Calculated properties

[DFT-PBEsol] copper magnesium aluminum sulfide CuMg2AlS4 (I-4): lowest Γ-point phonon frequency excluding acoustic modes (imaginary reported as negative) = 92.20 cm⁻¹, relative permittivity εr (electronic contribution, averaged over directions) = 5.319, zero-frequency electronic refractive index (directional average) = 2.306, linear birefringence (e-ray index minus o-ray index) = 0.035
[HSE06+D3(BJ)] Bi2S2Te (C2/m), -0.75% uniaxial strain along [100]: computed band gap = 1.64 eV
[HSE06+D3(BJ)] SnCu2GeO6 (Pmm2) (remark: not the ground state): highest spin moment of any atom = 0.775 Bohr magnetons
[DFT-r2SCAN] intermetallic Y2TiIn2 (Immm): volume = 26.2 A^3/atom
[PET-OMat-S+D3(BJ) (machine-learned potential)] beryllium tin zinc selenide Be2SnZn2Se5 (Imm2): enthalpy of formation = -0.56 eV per atom
[DFT-PBEsol] NiAs-type VP, started as NiAs type: basal-plane ρe-ph at 300 K = 37.64 micro-ohm cm, phonon-induced electrical resistivity in the c direction at 300 K = 22.34 micro-ohm cm, electron-phonon coupling constant λ = 0.329, electron mean free path (EMFP) at 300 K = 5.237 nm
[SOGGA] Hf4RuCo (I422): average DOS within approximately ±0.2 eV of the Fermi level = 0.916 states/eV per atom
[DFT-PBEsol] AlTeS (Cmcm), at 4.5 GPa: volume = 20.8 A^3/atom
[HSE06+D3(BJ)] α-SeO2: computed band gap = 5.19 eV
[DFT-PBEsol] NaBiS2 (I41/amd): computed smallest direct gap = 0.900 eV; vs measured: NaBiS2 (alloy, Fm-3m): band gap = 1.4 eV (nanostructure, optical absorption)
[PET-MAD-S 1.6 (machine-learned potential)] Hf2ZrS2TeSe3 (Cm) (remark: doubtful: it includes the strain energy of another functional's geometry): enthalpy of mixing ΔH_mix from the C2/m end members Hf2ZrS2Se4 and Hf2ZrS2Te4 = -0.582 meV atom⁻¹
[DFT-PBEsol] intermetallic W2MnCo3Ga2 (I4mm): volumetric mass density = 12.54 g cm⁻³, average nearest-neighbor distance = 2.501 angstrom, a = 3.833 angstrom, lattice parameter c = 13.32 angstrom, average distance between Co and its 12 nearest neighbours = 2.594 angstrom, average distance between Mn and its 12 nearest neighbours = 2.604 angstrom
[DFT-HSE06] vanadium titanium tin carbide VTiSn2C4 (P3m1): computed band gap = 0.00 eV
[r2SCAN+D3(BJ)] W3TiS5Te3 (P3m1): computed band gap = 0.00 eV
[PBEsol+DMFT] intermetallic Fe3PtMn2 (Cmmm): largest persistent d-electron local moment in the paramagnet = 1.329 Bohr magnetons, largest instantaneous d-shell moment m_inst = 2.469 Bohr magnetons, quasiparticle mass enhancement = 2.547
[DFT-PBEsol] Cd2MgSTe2 (P3m1): hole effective mass (harmonic mean over directions) = 0.218 m_0, polycrystalline shear modulus in the Voigt-Reuss-Hill approximation = 14.57 GPa, E_VRH = 39.32 GPa, single-crystal elastic constant C11 = 67.56 GPa, single-crystal elastic constant C12 = 33.33 GPa
[DFT-HSE06] A15 Fe (Pm-3n), +2.4% biaxial strain in the (001) plane: average DOS within approximately ±0.2 eV of the Fermi level = 0.347 states/eV per atom, near-EF spin polarization = -33.67 %, highest spin moment of any atom = 3.197 Bohr magnetons, energy difference ΔE with respect to the unstrained lattice = 13.83 meV atom⁻¹, average in-plane normal stress (+ tensile, − compressive) = 7.337 GPa; vs measured: unstrained Fe (γ, Fm-3m): ordered moment = 0.7 μB (for Fe, neutron diffraction)
[MS-B86bl] K2Se (Pnma): computed band gap = 2.49 eV
[DFT-HSE06] PtCuCo2W2Ti2 (Fmmm): compression modulus = 234 GPa
[MACE-MPA-0 (machine-learned potential)] CdNa2GeS4 (I-4): volume = 25.7 A^3/atom
[DFT-r2SCAN] ScAlO3 (R-3): volume = 10.1 A^3/atom; vs measured: ScAlO3 (Pnma): volume = 9.30 Å³/atom (diffraction)
[AK13] cesium magnesium iodide Cs2MgI4 (I4/mmm): me* = 0.74 m_0
[DFT-r2SCAN] strontium aluminum selenide SrAl2Se4 (I422): volumetric mass density = 4.011 g cm⁻³, average nearest-neighbor distance = 2.526 angstrom, a = 7.831 angstrom, lattice parameter c = 6.176 angstrom, mean Sr-site bond distance (CN = 8) = 3.305 angstrom
[MACE-MPA-0 (machine-learned potential)] LaEr2In (P4/mmm): enthalpy of formation = -0.24 eV per atom
[MS-B86bl] tantalum boride Ta2B (R3m), on the lattice of Zr2B: average DOS within approximately ±0.2 eV of the Fermi level = 0.899 states/eV per atom
[PBEsol+DMFT] V2Hf2CN2 (Imm2): largest persistent d-electron local moment in the paramagnet = 0.582 Bohr magnetons, largest instantaneous d-shell moment m_inst = 1.919 Bohr magnetons, quasiparticle mass enhancement = 1.518
[DFT-r2SCAN] B4N2PAs (R3m), +2.4% uniaxial strain along [11-20]: volume = 9.4 A^3/atom
[optPBE-vdW] Sr3PN (Cm): enthalpy of formation = -0.82 eV per atom
[WC] Sr2PbS3 (P-3m1): computed smallest direct gap = 1.917 eV
[PET-OMAD-S (machine-learned potential)] WMoSiGe3 (Cm): polycrystalline shear modulus in the Voigt-Reuss-Hill approximation = 138.9 GPa, E_VRH = 333.3 GPa, Voigt-Reuss-Hill Poisson ratio ν_VRH = 0.200, polycrystalline longitudinal elastic wave velocity vl = 6.068 km s⁻¹, polycrystalline transverse sound velocity = 3.716 km s⁻¹, elastic Debye temperature θD = 501.3 K
[BEEF-vdW] intermetallic ZrIrGa5 (P4/mmm): average DOS within approximately ±0.2 eV of the Fermi level = 0.391 states/eV per atom
[OFR2] zirconium palladium telluride ZrPdTe4 (P-3m1): average DOS within approximately ±0.2 eV of the Fermi level = 0.300 states/eV per atom